Calculated properties

Ba2PmNbO6 (I4/m) by r2SCAN meta-GGA => volume 15.7 Å³ per atom
VOBr (R-3m) by r²SCAN+rVV10 => computed band gap 1.13 eV
F4Pd (#148) by r2SCAN meta-GGA => volume 12.7 Å³ per atom [measured: F4Pd (Fdd2): volume 12.57 Å³/atom (diffraction)]
Cr2O6Pd (#136) by DFT (PBE) => maximum local magnetic moment 1.43 Bohr magnetons, magnetization 0.00 T, abs(P(EF)) 0.0 %, E(lowest non-FM order) − E(FM) -36 meV per magnetic atom
O13U5 (#47) by r²SCAN+U => maximum local magnetic moment 0.90 Bohr magnetons, magnetization 0.00 T, E(lowest non-FM order) − E(FM) -13 meV per magnetic atom
Cl5CsHg4 (#12) by r²SCAN+rVV10 => D_calc 6.49 g/cm^3, energy above the convex hull of competing phases 19 meV per atom, E_coh per atom 2.07 eV per atom
GeHf2O8Zr (#121) by HSE06 hybrid DFT => computed band gap 6.01 eV
BiCrO4 (#180) by r²SCAN+U (remark: the magnetic order is undecided) => maximum local magnetic moment 0.79 Bohr magnetons, magnetization 0.12 T, abs(P(EF)) 100 %, E(lowest non-FM order) − E(FM) 1 meV per magnetic atom
ordered In0.75Ga0.25P (#215) by HSE06 hybrid DFT => computed Eg (direct) 1.58 eV, D_calc 4.60 g/cm^3 [measured: In0.75Ga0.25P (P63mc): band gap 1.6 eV (nanostructure, 10 K, photoluminescence assigned to band-to-band emission)]
AlCuV (#74) by r2SCAN meta-GGA => bulk modulus K 161 GPa
Au3Bi2K3 (#186) by r²SCAN+rVV10 => ΔEf -0.35 eV per atom
F6MoSr (#225) by r2SCAN meta-GGA => D_calc 2.96 g/cm^3, E_coh per atom 4.87 eV per atom
BaC4CuRb (#160) by HSE06 hybrid DFT => magnetic moment per atom 0.00 μB per atom
FeGeO5Ti (#9) by r²SCAN+U => magnetic moment per atom 0.00 μB per atom
AlN4Ti3 (#221) by r2SCAN meta-GGA => ΔEf -1.70 eV per atom
ordered NbSe1.5S0.5 (#156) by DFT-LDA => magnetic moment per atom 0.00 μB per atom